{"compound": "cubic zirconium nitride", "method": "AM05", "remark": "without LO-TO splitting", "ω_max(Γ) [cm^-1]": 500}
{"compound": "magnesium selenate", "space_group": "I-4", "method": "PBEsol", "remark": "without LO-TO splitting", "ω_max(Γ) [cm^-1]": 881}
{"compound": "Li3SbSe2Te2", "space_group": "Cmm2", "method": "HSE06", "remark": "without LO-TO splitting", "ω_max(Γ) [cm^-1]": 348}
{"compound": "In2Sr2Si2PN5", "space_group": "P1", "method": "r2SCAN", "remark": "without LO-TO splitting", "ω_max(Γ) [cm^-1]": 899}
{"compound": "ZnCdSeTe", "space_group": "Cc", "method": "Stillinger-Weber (force field)", "remark": "without LO-TO splitting", "ω_max(Γ) [cm^-1]": 309}
{"compound": "Zn2SrP2", "space_group": "P-3m1", "method": "PET-OMAD-S (machine-learned potential)", "remark": "without LO-TO splitting", "ω_max(Γ) [cm^-1]": 311, "experiment": "Zn2SrP2 (P-3m1): highest zone-centre phonon 313 cm⁻¹ (film, Raman)"}
{"compound": "PtRb2Se2", "space_group": "Immm", "system": "+2.4% biaxial strain in the (100) plane", "method": "B3LYP", "remark": "without LO-TO splitting", "ω_max(Γ) [cm^-1]": 202}
{"compound": "germanium dioxide", "space_group": "P21/c", "method": "PBEsol", "remark": "without LO-TO splitting", "ω_max(Γ) [cm^-1]": 917, "experiment": "GeO2 (rutile-type, P42/mnm): highest zone-centre phonon 873 cm⁻¹ (300 K, micro-Raman spectroscopy)"}
{"compound": "SrMg4Sc", "space_group": "F-43m", "method": "r2SCAN", "remark": "without LO-TO splitting", "ω_max(Γ) [cm^-1]": 322}
{"compound": "lanthanum tantalate", "space_group": "I41/a", "system": "at 1.5 GPa", "method": "r²SCAN+D3(BJ)-ATM", "remark": "without LO-TO splitting", "ω_max(Γ) [cm^-1]": 831, "experiment": "LaTaO4 (P21/c) at ambient pressure: highest zone-centre phonon 832 cm⁻¹ (polycrystal, 97.5% dense, infrared reflectivity fit)"}
{"compound": "GaTaMnC", "space_group": "P-3m1", "method": "MACE-MPA-0 (machine-learned potential)", "remark": "without LO-TO splitting", "ω_max(Γ) [cm^-1]": 560}
{"compound": "ZnBa2H6", "space_group": "P-3m1", "system": "-1.2% biaxial strain in the (0001) plane", "method": "r2SCAN", "remark": "without LO-TO splitting", "ω_max(Γ) [cm^-1]": 1244}